Calculated properties

According to MACE-MPA-0 (machine-learned potential), In5P2AsN2 (R3m) has a volume of 22.7 Å³ per atom.
When unstrained AlRu (Pm-3m) is measured, the volume is 13.39 Å³/atom (diffraction). At the DFT-PBEsol level, B2 AlRu (+1% biaxial strain in the (110) plane) shows a volume of 13.3 Å³ per atom.
According to HISS+SOC, SnAu2Sc (P4/mmm) has a volume of 19.4 Å³ per atom.
Experimentally, unstrained Ti (P63/mmc) has a volume of 17.64 Å³/atom (diffraction). At the DFT (LDA) level, omega-phase Ti (+2.4% uniaxial strain along [1-100]) shows a volume of 16.1 Å³ per atom.
At the r2SCANh level, AlInAu2S2Se2 (C2) shows a volume of 24.9 Å³ per atom.
At the r2SCAN+SOC level, AlTi2HfB (P4/mmm) shows a volume of 16.5 Å³ per atom.
At the AM05 level, GaRhS (Pmn21) shows a volume of 15.9 Å³ per atom.
According to r2SCAN+SOC, In2Zn (I4/mcm) has a volume of 22.0 Å³ per atom.
At the DFT-r2SCAN level, CrTi2 (Cmcm) (-2.4% uniaxial strain along [010]) shows a volume of 14.9 Å³ per atom.
Experimentally, BaSnO3 (Pm-3m) has a volume of 13.87 Å³/atom (diffraction). At the MS2 level, cubic BaSnO3 (Pm-3m) shows a volume of 14.1 Å³ per atom.
At the DFT-r2SCAN level, ZnBe2PbSe4 (Pm) shows a volume of 22.7 Å³ per atom.
According to BEEF-vdW, FeAlSr2O6 (Fm-3m) (remark: not the ground state) has a volume of 11.2 Å³ per atom.
According to DFT-r2SCAN, HfTaNi2Ge4 (P4mm) has a volume of 15.2 Å³ per atom.
Experimentally, unstrained SiS2 (Ibam) has a volume of 24.96 Å³/atom (diffraction). According to PBEsol+D3(BJ), orthorhombic SiS2 (Ibam) (-3% uniaxial strain along [100]) (remark: doubtful: it relaxed to a cell whose proportions differ from the given one's by over 8%) has a volume of 22.0 Å³ per atom.
According to DFT-r2SCAN, Cd5S2Se2Te (R3m) has a volume of 22.8 Å³ per atom.
According to DFT-HSE06, Ti2BiKO6 (Pmm2) has a volume of 13.5 Å³ per atom.